DFT results

[PBE+U] VOF [#4]: cell length a = 4.717 angstrom, b lattice parameter = 4.725 angstrom, c-axis lattice parameter = 9.393 angstrom, lattice angle β of the conventional cell = 90.10 °
[PBE+D3(BJ)] ZrHf₃S₈ [#12], biaxial ε_∥ = +3%, (100) plane: distance from S to its farthest first-shell neighbor = 2.580 angstrom, lattice strain Δd/d_0 of the (100) planes = -1.285 %
[PET-OMat-S (machine-learned potential)] AlSb [#216] (remark: without LO-TO splitting): highest phonon wavenumber at q = 0 (without LO–TO splitting) = 304 1/cm; vs lab value: highest zone-centre phonon = 319 cm⁻¹ (infrared reststrahlen reflectivity)
[mBJ] NaKH₄N₂ [#6], under 4.5 GPa (remark: doubtful): directionally averaged hole effective mass (harmonic mean) = 2.286 mₑ